DFT results

Task: estimate the MACE-MPA-0+D3(BJ) (machine-learned potential) result for La₂BaS₄ (Fd3̄m, No. 227).
Answer: K0 44 GPa

Q: What does HSE06 give for Li2GeSe3 (Imm2)?
A: The lowest zone-centre optic mode frequency (negative when imaginary) is 53.33 1/cm.

Q: What does PBEsol0+SOC give for Cd₂RbCsP₂ (P4mm, No. 99) (-1.6% biaxial strain in the (001) plane)?
A: The mean atomic volume is 27 A^3/atom.

Task: estimate the PBEsol result for Cd3HgSe4 (R3m) (remark: without LO-TO splitting).
Answer: highest optical phonon frequency at Γ 191 1/cm

Task: estimate the PET-MAD-S 1.6 (machine-learned potential) result for SnGe₇C₄ (P3m1, No. 156).
Answer: K0 114 GPa

Task: estimate the r²SCAN+rVV10 result for TiSnS₂Se₂ (P3m1, No. 156) (at 8 GPa).
Answer: (V − V0)/V0 -13.81 %

Task: estimate the PBEsol result for Cr₅Te (Cmmm, No. 65) (at 8 GPa).
Answer: lowest zone-centre optic mode frequency (negative when imaginary) 89.82 1/cm

Task: estimate the r2SCAN result for Ba₂SSe (R3̄m, No. 166) (-0.8% uniaxial strain along [0001]).
Answer: mean atomic volume 35 A^3/atom

Q: What does r2SCAN give for ilmenite-type MgGeO3 (R-3) (-1.5% biaxial strain in the (10-10) plane)?
A: The calculated lowest direct band-gap energy E_dir is 5.077 eV.
When unstrained MgGeO3 (Pbca) is measured, the optical gap is 5.68 eV (polycrystal, 295 K, diffuse reflectance).

Q: What does PBEsol give for ZrTiGe (P4/nmm, No. 129) (on the lattice of TiVGe)?
A: The ρ(300 K) is 25 μΩ·cm.

Q: What does PBEsol give for AuIn₄Sb₂As₃ (Imm2, No. 44)?
A: The formation energy per atom is 0.0 eV/atom.

Task: estimate the HSE06 result for Ga₃InN₄ (Amm2, No. 38).
Answer: calculated electronic band gap 2.0 eV
As measured, In0.25Ga0.75N (alloy, wurtzite, P63mc) has a band gap of 2.71 eV (film, spectroscopic ellipsometry).